Calculated properties

At the PET-OMat-S (machine-learned potential) level, ordered In0.5Ga0.5As in Cm, No. 8 shows a volume of 26.6 Å³ per atom.

According to GGA-PBE, ZnFeNiO4 in Imma (+0.5% biaxial strain in the (100) plane) has a volume of 10.2 Å³ per atom.

At the GGA-PBE level, Sc5N4P in R-3m, No. 166 (+1.5% biaxial strain in the (11-20) plane) shows a volume of 12.9 Å³ per atom.

At the PET-OMAD-S (machine-learned potential) level, Bi4Se3 in R-3m shows a volume of 29.6 Å³ per atom. When it is measured, the volume is 30.08 Å³/atom (diffraction).